Simulation summary

Crystal & Space group & System & experiment & Method & Result \\
\hline
Ba2CaScTi2O9 & P-3m1 & - & - & HSEsol & computed band gap 0.00 eV \\
Sb2Se2Te & R-3m & - & Sb2Se2Te (R3m): volume 28.79 Å³/atom (diffraction) & rVV10 & volume 30.0 Å3/atom \\
orthorhombic GeSiCSn & #24 & ε_[010] = +1%, uniaxial & - & evGW@r2SCAN & computed band gap 0.91 eV \\
indium beta-alumina (InAl11O17) & - & +1% isotropic strain within the (10-10) plane & - & DD-PBE0 & computed band gap 6.02 eV \\